[Boltzmann equation in PET-MAD, on a structure that the potential relaxed and DFT didn't, with Ta's mass set to 121.8] Ta2ZnO6 in P4_2/mnm, temperature: 300, mass of: Ta, mass: 121.8: κC/(κP + κC) at T = 300 K (MLIP-based phonon BTE, mass substitution on one element) = 21.63 %, MLP-BTE ratio of four-phonon to total scattering for heat-conducting modes at T = 300 K, with the mass of one atomic species altered = 14.6 %, phonon mean free path at 50% cumulative lattice thermal conductivity at 300 K (BTE, machine-learning potential, one element's mass changed) = 5.0 nm, κL along a at 300 K (MLIP + BTE, one element's mass changed) = 4.10 W m-1 K-1, κL along b at 300 K (BTE, MLIP, one element's mass modified) = 4.10 W m-1 K-1, c-axis κL at 300 K (MLIP, phonon BTE, one element's mass modified) = 3.18 W m-1 K-1
[DFT-PBEsol] AlSc4B4N3 in R-3m: shear modulus μ = 133 GPa, Young's modulus (Y) = 324 GPa
[r2SCAN+rVV10] In5RbTe8 in I-4m2, temperature: 300: c-axis phonon thermal conductivity κph at T = 300 K (Boltzmann transport equation, r²SCAN meta-GGA) = 0.37 W m-1 K-1
[r2SCAN+rVV10] orthorhombic GeS in Pnma: κph,a (300 K, r2SCAN BTE) = 1.90 W m-1 K-1, lattice thermal cond. κ_latt ∥ b (T = 300 K, r2SCAN, Boltzmann eq.) = 11.04 W m-1 K-1, c-axis phonon thermal conductivity κph at T = 300 K (Boltzmann transport equation, r²SCAN meta-GGA) = 4.25 W m-1 K-1, cutoff MFP giving half of the total lattice thermal conductivity at 300 K by the BTE with the r2SCAN meta-GGA = 24.4 nm, isotope-pure κph at T = 300 K, averaged over directions (BTE, r2SCAN) = 6.04 W m-1 K-1, four-phonon (4ph) share of scattering among the phonons responsible for heat transport at 300 K from the Peierls–Boltzmann equation in r2SCAN = 8.0 % [experimental value: thermal conductivity = 2 W/(m K) (single crystal, 298 K, approximate)]
[DFT-r2SCAN] Li2La2Pr4Ga in I4/mmm: heat of formation = -0.09 eV atom⁻¹
[DFT-r2SCAN] SnIrPa in F-43m: heat of formation = -0.76 eV atom⁻¹
[DFT-r2SCAN] Co2MgO4 in P4_122 (remark: without scattering by spins): κph,a (300 K, r2SCAN BTE) = 30.49 W m-1 K-1, lattice thermal cond. κ_latt ∥ b (T = 300 K, r2SCAN, Boltzmann eq.) = 30.49 W m-1 K-1, c-axis phonon thermal conductivity κph at T = 300 K (Boltzmann transport equation, r²SCAN meta-GGA) = 32.13 W m-1 K-1, isotope-pure κph at T = 300 K, averaged over directions (BTE, r2SCAN) = 31.23 W m-1 K-1, maximum directional lattice thermal conductivity at 300 K from the Boltzmann transport equation with r2SCAN = 32.13 W m-1 K-1
[DFT-r2SCAN] Ti2V8O15 in C2/c: bulk modulus = 219 GPa
[DFT-r2SCAN] Si2TeS3 in C2: cell volume per atom = 25.8 Å3/atom
[DFT-r2SCAN] MoTiKRbN4 in Pca2_1: bulk modulus = 57 GPa
[r2SCAN+rVV10] orthorhombic CsPbCl3 in Pnma: heat of formation = -1.83 eV atom⁻¹
[Boltzmann equation in r2SCAN+rVV10] CuLaTeSe in P2_1/c: coherence fraction κC/(κP + κC) at 300 K from r2SCAN BTE calculations = 9.75 %, r2SCAN Boltzmann-transport lattice thermal conductivity anisotropy (highest/lowest direction) at 300 K = 1.90, worst-direction phonon thermal conductivity kph at 300 K (Boltzmann transport, r2SCAN) = 1.27 W m-1 K-1, average relative linewidth ⟨Γ/ω⟩ at 300 K from the r2SCAN phonon Boltzmann equation = 2.57 %, BTE-calculated mean phonon thermal conductivity κph at 300 K using the r²SCAN functional = 1.77 W m-1 K-1
[DFT-r2SCAN] half-Heusler NiScSb in F-43m: density = 6.67 g/cm^3, energy relative to competing phases = -239 meV atom⁻¹, crystal binding energy relative to isolated atoms = 4.73 eV atom⁻¹
[DFT-r2SCAN] TiBeB in Imma: r2SCAN electron-phonon resistivity at 300 K in the lowest-resistivity direction = 14.74 μΩ cm, resistivity ratio of the least conductive to the most conductive direction at the r2SCAN level = 2.18, phonon-limited electrical resistivity at 77 K from the Ziman formula = 1.68 μΩ cm, phonon-limited temperature coefficient of resistivity α (r2SCAN, 300 K) = 0.437 % per K, Drude mean free time of electrons at 300 K from the r2SCAN functional = 11.9 fs, ħω_p (r²SCAN) = 4.55 eV
[r2SCAN+rVV10] InPtTe in Pbca: magnetic moment per atom = 0.00 Bohr magnetons per atom
[r2SCAN+rVV10] CsCuAuVTe4 in Pna21: shear modulus μ = 12 GPa, Young's modulus (Y) = 31 GPa
[the Boltzmann equation for a metal (on r2SCAN's electron-phonon coupling, with PBEsol's spin-orbit correction)] Os3RuTi4 in Im-3m, spin-orbit: if heavy: intrinsic (phonon-limited) resistivity ρe-ph at T = 300 K (r²SCAN plus SOC correction, if any) = 5.45 μΩ cm, electrical resistivity due to phonon scattering at 300 K in the direction of highest conductivity (r²SCAN plus any spin-orbit coupling correction) = 5.45 μΩ cm, maximum-to-minimum directional resistivity ratio from r2SCAN with any spin-orbit coupling correction = 1.00, conduction-electron mean free path at 300 K calculated with r2SCAN plus any correction for spin-orbit interaction = 47.4 nm, Drude transport lifetime τtr at T = 300 K = 56.2 fs, 300 K resistivity of 8-nm-wide square nanowires from r2SCAN, corrected for spin-orbit interaction where applicable = 36.5 μΩ cm
[DFT-r2SCAN] AlF3 in Cmcm: density = 2.86 g/cm^3, energy relative to competing phases = 8 meV atom⁻¹, crystal binding energy relative to isolated atoms = 5.42 eV atom⁻¹ [experimental value: AlF3 (R-3c): cohesive energy = 2067.5 kJ/mol (298.15 K, enthalpy of atomisation at 298 K); AlF3 (trigonal, R-3c): density = 3.1 g/cm³]
[Boltzmann equation in PET-MAD, on a structure that the potential relaxed and DFT didn't] VPO5 in Pnma, temperature: 300: coherence fraction κC/κL at 300 K (MLIP, BTE) = 11.96 %, four-phonon scattering fraction for heat-carrying phonons at 300 K (BTE, MLIP) = 12.9 %, phonon mean free path at 50% cumulative lattice thermal conductivity at 300 K (BTE, machine-learning potential) = 8.1 nm, phonon thermal conductivity along a at 300 K from the BTE with MLIP force constants = 2.49 W m-1 K-1, phononic thermal conductivity κph parallel to the crystallographic b axis at 300 K from the BTE with a machine learning potential (MLP) = 6.40 W m-1 K-1, κL along c at 300 K (MLIP-BTE) = 2.86 W m-1 K-1
[Boltzmann equation in PET-MAD, on a structure that the potential relaxed and DFT didn't] Bi2Se2O9 in P21/c, temperature: 300: average fractional linewidth Γ/ω at T = 300 K from the phonon BTE with an ML potential = 9.30 %
[DFT-HSE06] CuSrTeF in P4/nmm: calculated band-gap energy = 2.54 eV
[DFT-r2SCAN] Zn3Sr3Sb4 in I-43d, temperature: 300: maximum directional lattice thermal conductivity at 300 K from the Boltzmann transport equation with r2SCAN = 1.06 W m-1 K-1, four-phonon (4ph) share of scattering among the phonons responsible for heat transport at 300 K from the Peierls–Boltzmann equation in r2SCAN = 6.8 %, cutoff MFP giving half of the total lattice thermal conductivity at 300 K by the BTE with the r2SCAN meta-GGA = 21.4 nm, κph,a (300 K, r2SCAN BTE) = 1.06 W m-1 K-1, lattice thermal cond. κ_latt ∥ b (T = 300 K, r2SCAN, Boltzmann eq.) = 1.06 W m-1 K-1, c-axis phonon thermal conductivity κph at T = 300 K (Boltzmann transport equation, r²SCAN meta-GGA) = 1.06 W m-1 K-1
[DFT-r2SCAN] (10-17)-oriented Fe5TiSi4 surface in R-3m, non-spin-polarized: surface energy γ = 2.60 J/m²
[r2SCAN+rVV10] ZnHgSiSe4 in I-4: cell volume per atom = 25.4 Å3/atom
[r2SCAN+U] AlCuKO3 in Pmma: magnetic moment per atom = 0.00 Bohr magnetons per atom
[DFT-r2SCAN] FeSn2GeS4 in P1: magnetic moment per atom = 0.00 Bohr magnetons per atom
[r2SCAN+rVV10] SnNaCl3 in R3c: density = 2.91 g/cm^3, energy relative to competing phases = 31 meV atom⁻¹, crystal binding energy relative to isolated atoms = 3.27 eV atom⁻¹
[DFT-r2SCAN] Ir8MgSc4Lu3 in P4/mmm: magnetic moment per atom = 0.00 Bohr magnetons per atom
[HSE06, with a core hole] WInO4 in Pnma, element: O: difference between the highest and lowest site-resolved oxygen 1s binding energies in HSE06 = 0.28 eV
[DFT-r2SCAN] InSbS3 in R3m: electronic part of the relative permittivity (εel) = 10.67
[r2SCAN+U] FeRbO2 in P4_12_12: cell volume per atom = 17.3 Å3/atom [experimental value: FeRbO2 (Pbca): volume = 16.86 Å³/atom (298 K, diffraction)]
[r2SCAN, Reuss's bound at 300 K] L12 CrNi3 in Pm-3m: r2SCAN-calculated K_Reuss at 300 K = 181.4 GPa